Within r2SCAN, the (001) surface of NaInSi2O6 in C2/c (5.1 Å film) is found to have a computed energy band gap of 1.85 eV.

Within HSE06, the (101) Ge1 Mg2 Se4 surface in No. 121 (10.5 Å thick) is found to have a computed energy band gap of 2.91 eV. Experiment gives bulk Ge1 Mg2 Se4 (orthorhombic, Pnma) a band gap of 2.02 eV (single crystal).

The (100) surface of LaPtPdGa2 in P4/nmm (4.3 Å film) was studied in HSE12s, where its computed energy band gap equals 0.00 eV.

A sheet of In2HfSe3 in P21/m (1 layer) was studied in HSE06, where its computed energy band gap equals 1.02 eV.

A (11-20)-oriented surface of HfMoN2 (hafnium molybdenum nitride) in No. 187 (4.4 Å thick) was studied in r2SCAN, where its computed energy band gap equals 0.00 eV.

A (001) film of NbNi2 (about 11 Å thick (on the ordered crystal's own axes), with W for the outermost Nb) was studied in HSE06, where its computed energy band gap equals 0.00 eV.

Within r2SCAN+D4, the (100) surface of SrS3 in P-421m (16.6 Å film) is found to have a computed energy band gap of 1.66 eV.

A (11-20)-oriented surface of SrPtAs (strontium platinum arsenide) in No. 187 (8.5 Å thick) was studied in HSE06, where its computed energy band gap equals 0.00 eV. In experiments on bulk SrPtAs (P63/mmc), the band gap is 0 eV (a metal, no gap).